DFT results

We ran GGA-PBE on Na₃GdBr₆ (R3) (ε_[0001] = +1.5%, uniaxial) and found that its cell length a is 7.427 Å, its c-axis lattice parameter is 20.50 Å, its mass density is 3.590 g/cm^3, its mean distance to the closest neighbouring atom is 2.889 Å, its shortest bond length from Br to its first coordination sphere is 2.843 Å and its longest Br bond length in the first coordination shell is 3.123 Å.

We ran r²SCAN on PtPdSi2 (Pmc21) (+1.2% biaxial strain in the (010) plane) and found that its cell length a is 3.586 Å, its unit-cell edge length b is 5.979 Å, its c-axis lattice parameter is 5.649 Å, its mass density is 9.807 g/cm^3, its mean distance to the closest neighbouring atom is 2.432 Å and its shortest bond length from Si to its first coordination sphere is 2.412 Å.

When Ti5MoN6 (C2/m) (-2.4% uniaxial strain along [001]) is calculated with r²SCAN, the cell length a is 9.571 Å, the unit-cell edge length b is 4.265 Å, the c-axis lattice parameter is 5.876 Å, the mass density is 6.102 g/cm^3, the mean distance to the closest neighbouring atom is 2.088 Å and the shortest bond length from Mo to its first coordination sphere is 2.132 Å.

When NbW (I41/amd) is calculated with GGA-PBE, the cell length a is 6.468 Å, the c-axis lattice parameter is 6.474 Å, the mass density is 13.57 g/cm^3, the mean distance to the closest neighbouring atom is 2.802 Å, the shortest bond length from Nb to its first coordination sphere is 2.802 Å and the longest Nb bond length in the first coordination shell is 2.802 Å.

We ran r²SCAN on Mg₃CuO₄ (Pm-3m) and found that its cell length a is 4.192 Å, its mass density is 4.517 g/cm^3, its mean distance to the closest neighbouring atom is 2.096 Å, its shortest bond length from Cu to its first coordination sphere is 2.096 Å and its longest Cu bond length in the first coordination shell is 2.096 Å.

We ran r²SCAN on Cs₂RbAsBr₆ (Fm-3m) and found that its cell length a is 11.71 Å, its mass density is 3.742 g/cm^3, its mean distance to the closest neighbouring atom is 3.003 Å, its shortest bond length from Br to its first coordination sphere is 2.645 Å and its longest Br bond length in the first coordination shell is 2.645 Å.

In the lab, Sb2S3 (orthorhombic, Pnma) shows a density of 4.64 g/cm³. We ran PBE+D3(BJ) on Sb2S3 (R-3m) and found that its cell length a is 3.883 Å, its c-axis lattice parameter is 27.16 Å, its mass density is 4.771 g/cm^3, its mean distance to the closest neighbouring atom is 2.707 Å, its shortest bond length from S to its first coordination sphere is 2.665 Å and its longest S bond length in the first coordination shell is 2.872 Å.

We ran GGA-PBEsol on ScZnInO₄ (R3m) and found that its cell length a is 3.401 Å, its c-axis lattice parameter is 26.43 Å, its mass density is 5.443 g/cm^3, its mean distance to the closest neighbouring atom is 2.029 Å, its shortest bond length from Zn to its first coordination sphere is 1.970 Å and its longest Zn bond length in the first coordination shell is 2.036 Å.

When W3MoS2Te6 (Pm) (at 4 GPa) is calculated with PBE+D3(BJ), the cell length a is 6.194 Å, the unit-cell edge length b is 3.337 Å, the c-axis lattice parameter is 12.50 Å, the mass density is 9.498 g/cm^3, the mean distance to the closest neighbouring atom is 2.568 Å and the shortest bond length from S to its first coordination sphere is 2.379 Å.

When Cu₄In₃AlO₈ (C2/m) is calculated with GGA-PBEsol, the cell length a is 11.61 Å, the unit-cell edge length b is 3.181 Å, the c-axis lattice parameter is 11.18 Å, the mass density is 6.135 g/cm^3, the mean distance to the closest neighbouring atom is 1.898 Å and the lattice angle β of the conventional cell is 98.61 °.

We ran GGA-PBEsol on Nb₄V₂C₃N₃ (P3m1) (under biaxial strain of +2% in the (11-20) plane) and found that its cell length a is 3.099 Å, its c-axis lattice parameter is 15.20 Å, its mass density is 7.376 g/cm^3, its mean distance to the closest neighbouring atom is 2.137 Å, its shortest bond length from C to its first coordination sphere is 2.041 Å and its longest C bond length in the first coordination shell is 2.274 Å.

We ran GGA-PBEsol on MoRu4 (P-6m2) (-1% biaxial strain in the (0001) plane) and found that its cell length a is 2.683 Å, its c-axis lattice parameter is 21.70 Å, its mass density is 12.28 g/cm^3, its mean distance to the closest neighbouring atom is 2.641 Å, its shortest bond length from Ru to its first coordination sphere is 2.625 Å and its longest Ru bond length in the first coordination shell is 2.721 Å.

In the lab, LaAuGe (P63mc) shows a = 4.462, c = 8.161 Å (diffraction). We ran r²SCAN on LaAuGe (P63mc) and found that its cell length a is 4.487 Å, its c-axis lattice parameter is 8.209 Å, its mass density is 9.479 g/cm^3 and its mean distance to the closest neighbouring atom is 2.802 Å.

Measurements on NbP (I41md) find a = 3.325, c = 11.38 Å (NbP type, room-temperature phase) and a density of 6.504 g/cm³ (X-ray). We ran GGA-PBEsol on NbP (I4₁md) and found that its cell length a is 3.319 Å, its c-axis lattice parameter is 11.29 Å, its mass density is 6.617 g/cm^3, its mean distance to the closest neighbouring atom is 2.518 Å, its shortest bond length from Nb to its first coordination sphere is 2.518 Å and its longest Nb bond length in the first coordination shell is 2.524 Å.

When Ta₂SSe₃ (R3m) (under biaxial strain of -1.5% in the (0001) plane) is calculated with PBE+D3(BJ), the cell length a is 6.690 Å, the c-axis lattice parameter is 18.70 Å, the mass density is 8.669 g/cm^3, the mean distance to the closest neighbouring atom is 2.525 Å, the shortest bond length from S to its first coordination sphere is 2.453 Å and the longest S bond length in the first coordination shell is 2.455 Å.

When NiSi (Pmmn) is measured, a = 3.021 Å (synchrotron powder XRD, on the paper's own axes). When unstrained NiSi (B31 (MnP type), Pnma) is measured, the density is 5.86 g/cm³. We ran GGA-PBEsol on NiSi (Pmmn) (-1.2% biaxial strain in the (100) plane) and found that its cell length a is 3.024 Å, its unit-cell edge length b is 3.218 Å, its c-axis lattice parameter is 4.626 Å, its mass density is 6.402 g/cm^3, its mean distance to the closest neighbouring atom is 2.309 Å and its shortest bond length from Si to its first coordination sphere is 2.309 Å.

When FePd2Pt (Pmmm) is calculated with GGA-PBEsol, the cell length a is 2.702 Å, the unit-cell edge length b is 3.826 Å, the c-axis lattice parameter is 5.449 Å, the mass density is 13.67 g/cm^3 and the mean distance to the closest neighbouring atom is 2.664 Å.

We ran r²SCAN on NaCuH₂S₂ (Pccm) (under biaxial strain of +0.5% in the (010) plane) and found that its cell length a is 4.709 Å, its unit-cell edge length b is 6.512 Å, its c-axis lattice parameter is 6.410 Å, its mass density is 2.579 g/cm^3, its mean distance to the closest neighbouring atom is 1.760 Å and its shortest bond length from S to its first coordination sphere is 1.353 Å.

We ran r²SCAN on Pb2STe (Pmm2) (+3% biaxial strain in the (100) plane) and found that its cell length a is 4.326 Å, its unit-cell edge length b is 6.471 Å, its c-axis lattice parameter is 4.746 Å, its mass density is 7.175 g/cm^3, its mean distance to the closest neighbouring atom is 2.970 Å and its shortest bond length from S to its first coordination sphere is 2.809 Å.

When Zr₂NbWC₄ (C2/m) (ε_[100] = +2.4%, uniaxial) is calculated with r²SCAN, the cell length a is 10.98 Å, the unit-cell edge length b is 3.190 Å, the c-axis lattice parameter is 5.537 Å, the mass density is 8.825 g/cm^3, the mean distance to the closest neighbouring atom is 2.249 Å and the shortest bond length from Zr to its first coordination sphere is 2.321 Å.

We ran PBE+U on Li₂Co₃VO₈ (R-3m) and found that its cell length a is 5.759 Å and its c-axis lattice parameter is 13.85 Å.

Experiment gives Cu (Fm-3m) a = 3.61 Å (fcc, 298 K) and a density of 8.9 g/cm³ (fcc, 298 K). When Cu (Fm-3m) is calculated with GGA-PBEsol, the cell length a is 3.568 Å, the mass density is 9.291 g/cm^3 and the mean distance to the closest neighbouring atom is 2.523 Å.

We ran GGA-PBEsol on Ca₂Sc₂CAs₂ (P-6m2) (ε_[0001] = +2.4%, uniaxial) and found that its cell length a is 3.938 Å, its c-axis lattice parameter is 11.95 Å, its mass density is 3.433 g/cm^3, its mean distance to the closest neighbouring atom is 2.585 Å, its shortest bond length from C to its first coordination sphere is 2.274 Å and its longest C bond length in the first coordination shell is 2.591 Å.

We ran GGA-PBEsol on a 2D sheet of GeSe and found that its cell length a is 3.943 Å, its unit-cell edge length b is 4.064 Å, its mean distance to the closest neighbouring atom is 2.503 Å, its thickness between the outermost atoms is 2.645 Å, its shortest bond length from Se to its first coordination sphere is 2.503 Å and its longest Se bond length in the first coordination shell is 2.667 Å.